Calculated properties

DFT-r2SCAN predicts that Ga2BAs3 (P3m1) (at 1.5 GPa) has a mean atomic volume of 19 Å^3/atom.

PBE0@PBE predicts that SnSi₃Ge₄ (Pmm2) (remark: doubtful: the step to a band edge, which was taken from another method's bands, may not hold here) has a calculated band gap of 1.4 eV.

DFT-PBEsol predicts that MnNbAs2 (P-3m1) (+2% biaxial strain in the (0001) plane) has a strain perpendicular to the (0001) plane of -2.240 %.

DFT-r2SCAN predicts that Cu₂AgZn intermetallic (Fm3̄m) has a mean atomic volume of 13 Å^3/atom.

In experiments on unstrained Se (β, P21/c), the band gap is 1.74 eV. HSE06@PBE predicts that selenium (P2₁/c) (-1.5% biaxial (001) strain at constant perpendicular cell length) has a calculated band gap of 1.9 eV.

DFT-PBEsol gives CaCu5-type LaCo5 (P6/mmm) (+2.4% biaxial strain in the (11-20) plane) a strain perpendicular to the (112̄0) plane of -2.948 %.

MACE-MPA-0 (machine-learned potential) gives Sr₂WO₅ (strontium tungsten oxide) (Pnma) ((001)-plane biaxial strain: +1%) an energy difference ΔE with respect to the unstrained lattice of 1.434 meV per atom and an avg. in-plane stress (+ = tension) of 1.564 GPa.

DFT-PBE predicts that willemite-II silicon nitride (+1% biaxial (111) strain at constant perpendicular cell length) has a mean NN distance of 1.765 Å, a shortest N nearest-neighbour distance of 1.764 Å and a longest N–X distance (X = first-shell neighbor) of 1.771 Å.

rev-vdW-DF2 gives SnMg₂GeO₄ (Cm) (ε_[100] = -1%, uniaxial) a reciprocal of the direction-averaged inverse hole effective mass of 0.667 m_0, an energy difference ΔE with respect to the unstrained lattice of 0.665 meV per atom and a uniaxial tensile stress (negative in compression) of -1.427 GPa.

DFT-PBEsol gives In₂GaAs₃ (indium gallium arsenide) (P3m1) ((0001)-plane biaxial strain: +3%) (remark: without LO-TO splitting) a highest Γ-point phonon frequency of 242 cm^-1.

When Si0.75Ge0.25 (diamond-type random alloy, Fd-3m) is measured, the highest zone-centre phonon is 502 cm⁻¹ (film, 300 K, Raman scattering). WC predicts that GeSi₃ (P2₁/m) (remark: without LO-TO splitting) has a highest Γ-point phonon frequency of 495 cm^-1.

DFT-PBE predicts that PdNi₆CuIn₄ intermetallic (Pmm2) has a mean atomic volume of 17 Å^3/atom.

PBEsol+U gives europium(II) telluride (Fm3̄m) (remark: doubtful) a DOS within ~0.2 eV of E_F of 0.052 states/eV per atom and a spin polarization P close to the Fermi level of 98.55 %.

PBE+D3(BJ) gives MoSnSSe₃ (P3m1) a DOS within ~0.2 eV of E_F of 0.350 states/eV per atom.

DFT-PBE predicts that Al₃P₂As (Pmm2) has a D_calc of 2.777 g/cc, a mean NN distance of 2.401 Å, a lattice parameter a of 3.945 Å, a unit cell dimension b of 11.84 Å and a unit cell dimension c of 5.575 Å.

DFT-PBEsol predicts that Ge2HfTiO6 (I4mm) (at 6 GPa) has an average electron effective mass of 0.44 m_0.

Experiment gives MgSe (zinc blende, F-43m) a band gap of 4.05 eV (300 K). GW (G0W0@PBE) gives B1 magnesium selenide a calculated band gap of 2.8 eV.

DFT-r2SCAN predicts that YInGa₆N₈ (yttrium indium gallium nitride) (C2/m) has a lattice parameter a of 9.586 Å, a unit cell dimension b of 4.517 Å, a unit cell dimension c of 8.876 Å, a D_calc of 7.153 g/cc, a mean NN distance of 2.069 Å and a conventional-cell β of 117.5 °.

Experimentally, LaScO3 (Pnma) at ambient pressure has a volume of 13.31 Å³/atom (diffraction). DFT-PBEsol predicts that lanthanum scandate (P3m1) (external pressure of 8 GPa) has a mean atomic volume of 13 Å^3/atom.

DFT (LDA) gives InGaO₃ (indium gallium oxide) (R3c) (remark: doubtful: it includes the strain energy of another functional's geometry) a formation enthalpy of -2.0 eV atom⁻¹.

DFT-PBE gives MnCoNi₆ intermetallic (C2/m) ((001)-plane biaxial strain: +1%) a mean atomic volume of 11 Å^3/atom.

MACE-MPA-0 (machine-learned potential) predicts that Mg₄ReN₄ (magnesium rhenium nitride) (P4̄3m) ((001)-plane biaxial strain: +1.5%) has a mean atomic volume of 13 Å^3/atom.

DFT-PBE gives a 2D slab of ScCuAsCl (remark: doubtful) a work function of 3.7 eV.

r2SCAN+D3(BJ) gives alpha-arsenic (remark: doubtful: it includes the strain energy of another functional's geometry) a structural energy difference relative to the Cmce form of -17.65 meV per atom.

MACE-MPA-0 (machine-learned potential) gives TaNb2P3 (Cmmm) a lowest Γ-point phonon frequency excluding acoustic modes (imaginary reported as negative) of -70.13 cm^-1.

DFT-PBE gives TiYSc₂O₆ (titanium yttrium scandium oxide) (R32) (external pressure of 10 GPa) a mean atomic volume of 12 Å^3/atom.

GFN1-xTB (tight binding) predicts that Ga₂AlAs₃ (gallium aluminum arsenide) (Imm2) (ε_[010] = +1.6%, uniaxial) has an energy difference ΔE with respect to the unstrained lattice of 1.364 meV per atom and a uniaxial tensile stress (negative in compression) of 1.146 GPa.

DFT-PBE predicts that SnGeSi₁₄ (P4̄2m) has a c33 of 140.1 GPa, a c44 of 67.98 GPa and a reciprocal of the direction-averaged inverse hole effective mass of 0.209 m_0.

SevenNet-0 (machine-learned potential) predicts that Zr₃CN₂ (P3̄m1) ((0001)-plane biaxial strain: -2%) has an energy difference ΔE with respect to the unstrained lattice of 12.50 meV per atom and an avg. in-plane stress (+ = tension) of -8.136 GPa.

revPBE predicts that Pt3NiGeSi3 (Pm) (at 5 GPa) has a DOS within ~0.2 eV of E_F of 0.268 states/eV per atom.

HSEsol predicts that a 2D slab of InGaS₂ (indium gallium sulfide) (in-plane ε_xx = ε_yy = -1%) (remark: doubtful) has a conduction band minimum below the vacuum level of 4.0 eV.

PET-OMat-S (machine-learned potential) gives WNbO₄ (tungsten niobium oxide) (Cmmm) (remark: doubtful: it relaxed to a cell whose proportions differ from the given one's by over 8%) a lowest Γ-point phonon frequency excluding acoustic modes (imaginary reported as negative) of 106.3 cm^-1.